- Ca₃Co₂O₄Br₂ (Immm, no. 71): r2SCAN+rVV10 (remark: the magnetic order is undecided) largest atomic moment 2.04 μB, magnetisation 0.00 T, size of the spin polarisation at Fermi level 0.0 %, lead of parallel spins over the best other order -0.5 meV per magnetic atom
- NaI (Fm-3m): G0W0 with spin-orbit coupling calculated band gap 5.90 eV [measured: band gap = 5.9 eV (at an uncertain temperature)]
- magnesium manganese vanadium oxide (Mg₃Mn₂V₂O₈) (C2/m, no. 12): r2SCAN+rVV10 calculated band gap 1.03 eV
- lithium vanadium cobalt germanide (LiVCoGe) (F4̄3m, no. 216): PBE magnetic moment 0.25 μB/atom